GGA-PBE run on trigonal In2Cu3ScO6 [P-3m1, #164], Pb substitutional on Cu (PbCu) (site 2 of 2), 1 out of 9 finished: calculated widest DOS gap near the Fermi level EF = 0.354 eV, calculated occupied-unoccupied gap = 0.000 eV
PW91 run on Na [Im-3m] finished: DOS within ~0.4 eV of EF = 0.469 states/eV per atom
r²SCAN run on tetragonal Al4Ba [I4/mmm, #139], neutral Al vacancy (VAl) (4-fold site), 45 atoms/cell finished: mean outward displacement of first-shell atoms from the defect site = 0.004 angstrom, largest host-atom relaxation distance = 0.091 angstrom
GGA-PBEsol run on CSi7 [Amm2], neutral Si-on-C antisite, 32-atom cell finished: mean outward displacement of first-shell atoms from the defect site = 0.321 angstrom, largest host-atom relaxation distance = 0.343 angstrom
GGA-PBEsol run on tetragonal AlNiRuTi [P4mm, #99], Sc substitutional on Ti (ScTi), 12.5% Sc doping finished: length of lattice vector a = 3.043 angstrom, c-axis length = 5.717 angstrom, average distance from the dopant site to its 14 nearest neighbors = 2.789 angstrom, change in average atomic volume = 0.854 %
GGA-PBE run on C2Si [P3m1], (11-20) surface, 5.9 Å film finished: mean nearest-neighbour distance = 1.626 angstrom, slab thickness d between the centres of the outermost atoms = 4.978 angstrom, minimum atomic pair distance r_min = 1.406 angstrom
WC run on gamma-SnF2 [P41212] finished: calculated widest DOS gap near the Fermi level EF = 3.100 eV, calculated occupied-unoccupied gap = 3.100 eV
GGA-PBEsol run on monoclinic MoHfN2O2(110) surface [C2/m, #12], 11.2 Å thick layer finished: ionization potential = 6.0 eV
GGA-PBE run on Bi4Te3Se3, neutral antisite Te on the Se sublattice (TeSe) (3-fold site) in a sheet, 20 atoms/cell (remark: doubtful) finished: EA = 4.7 eV
GGA-PBEsol run on rhombohedral Tl4C2TeS [R3m, #160] finished: crystallographic density Dx = 8.448 g/cc, mean nearest-neighbour distance = 2.394 angstrom, length of lattice vector a = 4.007 angstrom, c-axis length = 84.90 angstrom, average bond length from S to its 4 closest atoms = 2.687 angstrom
GGA-PBE run on KLaPdO3 [C2/m] finished: volume per atom = 17 A^3/atom; vs expt.: volume = 15.97 Å³/atom (294 K, diffraction)
rev-vdW-DF2 run on orthorhombic MoW3S4Se4 [Pmm2, #25], Te substitutional on Se (TeSe) (site 1 of 2), 1 out of 8 finished: substitution energy = 1.0 eV
PET-OMat-S (machine-learned potential) run on hexagonal Zr3C2N(10-10) surface [P6_322, #182], 9.7 Å thick layer finished: E_surf = 2.3 J m-2
SevenNet-l3i5 (machine-learned potential) run on cubic Sn5Si3 [P-43m, #215] finished: volume per atom = 30 A^3/atom
PET-OMat-S (machine-learned potential) run on B1 YP, Ba substitutional on Y (BaY), 1 out of 16 finished: substitution energy = 2.9 eV
LDA run on α-Sn(110) surface, d_slab = 9.4 Å, hydrogen termination finished: ionization potential = 4.7 eV
GGA-PBE run on Au2Ni3Sn2 [C2/m], (001) surface, 10.0 Å film finished: electron work function = 4.4 eV
GGA-PBEsol run on tetragonal AlCo2Nb(110) surface [P4/mmm, #123], 4.0 Å thick layer finished: calculated band gap = 0.0 eV
rev-vdW-DF2 run on monoclinic Be2Br3Cl [Cm, #8] finished: CBM effective mass = 0.35 mₑ
r²SCAN run on tetragonal NiLaSi(100) surface [I4_1md, #109], 6.3 Å thick layer finished: E_surf = 1.4 J m-2
GGA-PBE run on cubic In4PN3 [P-43m, #215] finished: ΔEf = 0.1 eV/atom
RPBE run on SnGeSe4, neutral Sn vacancy in a sheet, 36-atom cell finished: calculated occupied-unoccupied gap = 0.055 eV
PBE+D3(BJ) run on trigonal Mo3WS4Se4 [P3m1, #156], neutral Mo vacancy (VMo) (next to 6 Se), supercell size: 36 atoms, reference: pure elements finished: formation energy = 5.2 eV
r²SCAN run on CdZnTe2 [P3m1], neutral Cd-on-Zn antisite, 36-atom cell finished: mean outward displacement of first-shell atoms from the defect site = 0.144 angstrom, largest host-atom relaxation distance = 0.150 angstrom
GGA-PBEsol run on tetragonal HfTiCN(110) surface [P4/mmm, #123], 8.9 Å thick layer finished: DOS within ~0.2 eV of EF = 0.242 states/eV per atom
GGA-PBE run on orthorhombic NiPdGe2(010) surface [Pmc2_1, #26], 17.8 Å thick layer (remark: doubtful: it includes the strain energy of another functional's geometry) finished: E_surf = 1.4 J m-2
MACE-MPA-0 (machine-learned potential) run on cubic NbTaNaKO6 [F-43m, #216] finished: volume per atom = 13 A^3/atom
PW91 run on VWSe4, 2D sheet finished: highest spin moment of any atom = 0.461 Bohr magnetons
r²SCAN run on tetragonal NiPtCoRu(110) surface [P4mm, #99], 7.4 Å thick layer finished: DOS within ~0.2 eV of EF = 1.141 states/eV per atom, spin polarization near EF = -4.87 %, highest spin moment of any atom = 2.071 Bohr magnetons
GGA-PBE run on CuAu-ordered GaAlN2 [P-4m2, #115] finished: volume per atom = 11 A^3/atom
GGA-PBE run on CoTi [Pm-3m], (110) surface, 8.3 Å film (remark: doubtful: it includes the strain energy of another functional's geometry) finished: E_surf = 1.7 J m-2
GGA-PBE run on orthorhombic CrTiO4 [Cmmm, #65], Fe substitutional on Cr (FeCr), 1 out of 4 finished: DOS within ~0.4 eV of EF = 0.403 states/eV per atom, spin polarization near EF = 36.35 %, total spin magnetic moment of the cell = 8.261 Bohr magnetons, highest spin moment of any atom = 2.080 Bohr magnetons